Compound, Space group, System, Functional, Remark, Result, lab value
CuZn₂AlTe₄, "I4̄2m, No. 121", -, EV93, -, ⟨ε∞⟩ 8.399; polarization-averaged long-wavelength refractive index 2.898, -
KBaSb, F-43m, -, DFT (PBEsol), -, ⟨ε∞⟩ 6.248; polarization-averaged long-wavelength refractive index 2.500; optical anisotropy Δn (ne − no) 0.000, -
Cs₂SrF₄, "I4/mmm, No. 139", "+1% biaxial strain in the (001) plane, other dimensions held", DFT (PBEsol), -, ⟨ε∞⟩ 2.263; polarization-averaged long-wavelength refractive index 1.504; optical anisotropy Δn (ne − no) 0.020, -
YBiO₂Se, "I4mm, No. 107", -, DFT (PBEsol), -, ⟨ε∞⟩ 8.971; polarization-averaged long-wavelength refractive index 2.995; optical anisotropy Δn (ne − no) -0.243, -
AgAl₃As₂Te₂, "P4̄m2, No. 115", "+1.6% biaxial strain in the (100) plane, other dimensions held", r²SCAN+D3(BJ), doubtful, ⟨ε∞⟩ 8.066; polarization-averaged long-wavelength refractive index 2.840, -
BeCd2ZnSe4, R3m, on the lattice of BeCd2ZnS4, r²SCAN+D3(BJ), -, ⟨ε∞⟩ 6.336; polarization-averaged long-wavelength refractive index 2.517, -
K₃TaSeTe₃, "R3m, No. 160", -, N12, -, ⟨ε∞⟩ 4.992; polarization-averaged long-wavelength refractive index 2.234, -
LaAuO₂, "R3̄m, No. 166", -, DFT-LDA, -, ⟨ε∞⟩ 5.128; polarization-averaged long-wavelength refractive index 2.265; optical anisotropy Δn (ne − no) -0.011, -
RbHgAlF6, P312, -, SOGGA, -, ⟨ε∞⟩ 2.154; polarization-averaged long-wavelength refractive index 1.468; optical anisotropy Δn (ne − no) -0.102, -
magnesium tungstate, "I4₁/a, No. 88", -, DFT (PBEsol), -, ⟨ε∞⟩ 4.435; polarization-averaged long-wavelength refractive index 2.106, "MgWO4 (P2/c): refractive index 2.016 (at 1064 nm, middle principal value, prisms)"
BeZn₃S₄, "P4̄3m, No. 215", -, PBEsol+D3(BJ), -, ⟨ε∞⟩ 5.904; polarization-averaged long-wavelength refractive index 2.430; optical anisotropy Δn (ne − no) 0.000, -
Ca₂AsP₃N₈, "P1, No. 1", -, r²SCAN+D4, -, ⟨ε∞⟩ 4.292; polarization-averaged long-wavelength refractive index 2.072, -
cubic potassium tantalate, -, +1.2% uniaxial strain along [001], r2SCAN meta-GGA, -, ⟨ε∞⟩ 4.925; polarization-averaged long-wavelength refractive index 2.219; optical anisotropy Δn (ne − no) 0.008, "unstrained KTaO3 (Pm-3m): electronic permittivity 4.3 (single crystal, infrared reflectivity), refractive index 2.2 (at 632.8 nm)"
tetragonal perovskite strontium hafnate, -, -, DFT-LDA, -, ⟨ε∞⟩ 4.387; polarization-averaged long-wavelength refractive index 2.094; optical anisotropy Δn (ne − no) 0.031, -
BaPbSn₂F₈, "Imm2, No. 44", -, r2SCAN meta-GGA, -, ⟨ε∞⟩ 2.915; polarization-averaged long-wavelength refractive index 1.707, -
Mg3Zn2Se2Te3, R3m, "+3% biaxial strain in the (10-10) plane, other dimensions held", DFT (PBEsol), doubtful, ⟨ε∞⟩ 6.689; polarization-averaged long-wavelength refractive index 2.586, -